Na2B2O4(OH)4·6H2O (P-1): calculated and measured properties

Highest zone-center phonon (calculated without LO-TO splitting)
- calculated, r2SCAN+rVV10: 3722 cm⁻¹
- lab: 3590 cm⁻¹ (powder, Raman and infrared spectroscopy)

Formation energy
- calculated, r2SCAN+rVV10: -1.313 eV/atom
- calculated, MACE-MPA-0+D3(BJ) (machine-learned potential): -1.434 eV/atom
- calculated, PBE+D3(BJ): -1.281 eV/atom
- lab: -2114.2 kJ/mol for NaBO3(H2O)4, or -1.289 eV/atom (formation enthalpy, 298 K)

Density
- calculated, r2SCAN+rVV10: 1.84 g/cm³
- calculated, PBE+D3(BJ): 1.8 g/cm³
- lab: 1.7 g/cm³